Compound & Space group & Case & Method & Remark & Result & observed \\
\hline
Sc4As2Se3 & C2/m & - & r²SCAN & - & average volume per atom 23.3 Å3/atom & - \\
HgCd3SeTe3 & Cm & - & HLE17 & - & hole effective mass (harmonic mean over directions) 0.229 mₑ & - \\
PdNi5 & P-62m & - & r²SCAN & - & stiffness matrix element C13 123.4 GPa; stiffness matrix element C33 334.4 GPa; stiffness matrix element C44 51.14 GPa; maximum local spin moment 0.805 μ_B; Poisson's ratio (Voigt–Reuss–Hill average) 0.340; longitudinal wave velocity of the polycrystalline aggregate 5.536 km s⁻¹ & - \\
Sc₂S₂Se & R-3m, #166 & - & r2SCAN+D3(BJ) & - & formation energy from the elements -2.11 eV atom⁻¹ & - \\
W₂Ta₂C₃ & C2/m, #12 & - & EV93 & - & near-Fermi-level density of states (DOS, window half-width ≈ 0.2 eV) 0.315 states/eV per atom & - \\
SrCuSCl & P4/nmm, #129 & - & r²SCAN & - & average volume per atom 21.1 Å3/atom & - \\
B₆NSb₅ & Pmm2, #25 & - & PBEsol & - & lowest zone-center optical phonon frequency (negative if imaginary) -519.1 cm-1 & - \\
Mn4Fe8NiPd & C2 & - & PBEsol & doubtful & average volume per atom 10.8 Å3/atom & - \\
Sr₂IrO₄ & P4/mmm, #123 & -3% biaxial strain in the (100) plane & PBEsol & - & average volume per atom 14.9 Å3/atom & unstrained Sr2IrO4 (I41/acd): volume 13.89 Å³/atom (diffraction) \\
CsNaGeF6 & P312 & - & PBEsol & - & polycrystalline shear modulus in the Voigt-Reuss-Hill approximation 8.89 GPa; Hill Young's modulus E_H 23.67 GPa; stiffness matrix element C11 38.17 GPa; stiffness matrix element C12 21.75 GPa; stiffness matrix element C13 15.57 GPa & - \\
Mo₂GaC & P-6m2, #187 & - & HSE06 & doubtful: it includes the strain energy of another functional's geometry & total energy with respect to the P63/mmc structure 71.48 meV/atom & - \\
Y3PSb2 & P-3m1 & +1.5% biaxial strain in the (0001) plane & HSE06 & - & average volume per atom 27.6 Å3/atom & - \\